compound	space group	case	functional	remark	calculated bandgap [eV]	experiment
Pt5In intermetallic	-	(010) thin film, approximately 8 Å thick, {110} in cubic notation, with rhodium replacing the outermost platinum	HSE	-	0.00	-
tetragonal Sr2CuGaO3S (100) surface	P4/nmm, No. 129	slab thickness = 3.8 Å	GGA-PBEsol	-	0.00	bulk Sr2CuGaO3S (P4/nmm): band gap 2.43 eV (powder, diffuse reflectance)
monoclinic Mg6S5Se	C2/m, No. 12	-	HSE	-	3.54	-
tetragonal terbium silver telluride (TbAgTe2)	P-421m, No. 113	(100) surface plane, slab thickness = 3.5 Å	GGA-PBEsol	not the ground state	0.00	-